HfGe2Si3N8 in Pm (-0.8% biaxial strain in the (100) plane) was studied in PBEsol, where its longest Hf bond length in the first coordination shell equals 2.046 Å and its strain perpendicular to the (100) plane equals 0.575 %. W4S5Se3 in Pm (+3% biaxial strain in the (001) plane, other dimensions held) was studied in GFN1-xTB (tight binding) (remark: doubtful: it relaxed to a cell whose proportions differ from the given one's by over 8%), where its hole effective mass (harmonic mean over directions) equals 0.638 m_e, its energy difference ΔE with respect to the unstrained lattice equals 21.29 meV per atom and its average in-plane stress (σ_xx + σ_yy)/2 (tensile > 0) equals 6.062 GPa. Within PET-OMat-S (machine-learned potential), Co3RhAl4 in #229 is found to have an average volume per atom of 12.2 Å³ per atom. Within optB88-vdW, InCu7O4 in #12 is found to have a theoretical lowest direct bandgap of 0.780 eV. Within PBE, a two-dimensional (2D) nanosheet of InSe (biaxially strained in plane by +3%) is found to have a ⟨d_NN⟩ of 2.713 Å, a geometric thickness (center to center of the outermost atoms) of 5.253 Å, a d_min(In–first shell) of 2.713 Å and a longest In bond length in the first coordination shell of 2.834 Å. TiO2 in #137 (constrained to the HfO2 lattice) was studied in HSE06, where its theoretical bandgap energy equals 3.22 eV. As measured, unstrained TiO2 (phase not stated) has a band gap of 3.03 eV (300 K). ordered AlAs0.5Sb0.5 in #156 (under biaxial strain of +2% in the (0001) plane, other dimensions fixed) was studied in HSE06@PBE, where its theoretical lowest direct bandgap equals 0.751 eV. Rb2PbO3 in #63 was studied in SevenNet-0 (machine-learned potential), where its E_f equals -1.25 eV/atom. Within PBEsol, T1-phase NaNbO3 in #63 (remark: doubtful) is found to have a CBM effective mass of 0.45 m_e. Within MEAM (force field), MnFe2Ni9 in P4/mmm (+1.6% biaxial strain in the (001) plane, other dimensions held) is found to have an energy difference ΔE with respect to the unstrained lattice of 6.949 meV per atom and an average in-plane stress (σ_xx + σ_yy)/2 (tensile > 0) of 5.943 GPa. Within PBEsol, ordered Ge0.25Si0.75 in #8 (uniaxially strained by -1.5% along [100]) is found to have a longest Si bond length in the first coordination shell of 2.405 Å and a ⟨ε_⊥⟩ of 0.325 %. A two-dimensional (2D) nanosheet of CdI2 was studied in LDA, where its hole effective mass (harmonic mean over directions) equals 0.650 m_e. Within PW91, ordered Cd0.4Mg0.6S0.8Te0.2 in #160 is found to have a hole effective mass (harmonic mean over directions) of 0.321 m_e. Within RPBE, PtPd4NiSi3 in Pm is found to have a mean density of states in a window of roughly ±0.2 eV centred on E_F of 0.262 states/eV per atom. Within rev-vdW-DF2, PbSe in #63 (remark: doubtful) is found to have a hole effective mass (harmonic mean over directions) of 0.170 m_e. As measured, PbSe (Fm-3m) has a hole mass of 0.34 m_e (weighted average). Within revTPSS, GeSb2Se2Te2 in #166 (at a pressure of 1 GPa) is found to have a mean density of states in a window of roughly ±0.2 eV centred on E_F of 0.450 states/eV per atom. Ba2TiTaO6 in #123 (ε_biax = -1.2% in the (100) plane) was studied in PBEsol, where its average volume per atom equals 13.0 Å³ per atom. FeNiB in Fmmm was studied in PW91, where its magnetic moment equals 0.62 Bohr magnetons per atom. ordered Sn0.25Ge0.75 in #8 ([001], [100] shear strain component = +3%) was studied in PBEsol, where its ⟨d_NN⟩ equals 2.501 Å, its d_min(Ge–first shell) equals 2.454 Å and its longest Ge bond length in the first coordination shell equals 2.649 Å. Within PBE0, hexagonal La2O3 in #164 is found to have a theoretical lowest direct bandgap of 6.228 eV. As measured, La2O3 (C-form, Ia-3) has an optical gap of 5.6 eV (film, onset of strong absorption, UV absorption edge). Ca4ZrO6 in #167 was studied in PBEsol, where its E_f equals -3.10 eV/atom. Within PBEsol, RbO3Cl in #11 (remark: doubtful) is found to have a length of lattice vector c of 7.265 Å. Within PBE, ZnSe in P63mc (on the lattice of ZnS) is found to have a CBM effective mass of 0.12 m_e. In the lab, unstrained ZnSe (phase not stated) shows an electron mass of 0.16 m_e (4.2 K, photoluminescence). Within PET-OMat-S (machine-learned potential), Hf2ZrWN4 in #10 is found to have an isotropic shear modulus μ (Hill approximation) of 112.2 GPa, a Hill-averaged Young's modulus of 296.8 GPa, a polycrystalline Poisson's ratio ν (Hill average) of 0.322, a longitudinal sound velocity v_l (polycrystalline) of 5.840 km s⁻¹, an isotropic aggregate V_S of 2.991 km s⁻¹ and a Debye characteristic temperature from elastic data of 443.5 K. Within PBEsol, 2H-BaMnO3 in P63/mmc (spins ferromagnetic) is found to have a lattice constant a of 5.671 Å, a length of lattice vector c of 4.852 Å, a theoretical density of 5.904 g cm⁻³ and a ⟨d_NN⟩ of 2.089 Å. In the lab, BaMnO3 (P63/mmc) shows a = 5.7, c = 4.816 Å (295 K, powder X-ray diffraction). In the lab, BaMnO3 (β, hexagonal, P63/mmc) shows a density of 6.07 g/cm³ (pycnometry). Within PBE0, ordered Cd0.5Zn0.5S0.5Se0.5 in #156 (at a pressure of 6 GPa) is found to have a theoretical bandgap energy of 2.53 eV. In experiments on Cd0.5Zn0.5S0.5Se0.5 (wurtzite, P63mc), the band gap is 2.45 eV (film, 300 K, optical transmission). Within SevenNet-l3i5 (machine-learned potential), ordered InP0.625As0.375 in #6 is found to have a wavenumber of the lowest-lying optical phonon at the Brillouin zone centre (negative if imaginary) of 43.41 1/cm. Within PBE+D3(BJ), Al2NP in #187 (remark: doubtful: it relaxed to a cell whose proportions differ from the given one's by over 8%) is found to have a CBM effective mass of 0.13 m_e. Within rSCAN, ordered InP0.5Sb0.5 in #115 (at a pressure of 3 GPa) is found to have a theoretical lowest direct bandgap of 0.221 eV. A sheet of MoS2 (on the lattice of MoSe2) was studied in PET-OMat-S (machine-learned potential) (remark: without LO-TO splitting), where its highest phonon wavenumber at q = 0 (without LO–TO splitting) equals 437 1/cm. Within revPBE, MgBe2P2 in P-3m1 is found to have a theoretical bandgap energy of 0.79 eV. CaNi5 in P6/mmm (on the lattice of CaZn5) was studied in LDA, where its magnetic moment equals 0.41 Bohr magnetons per atom.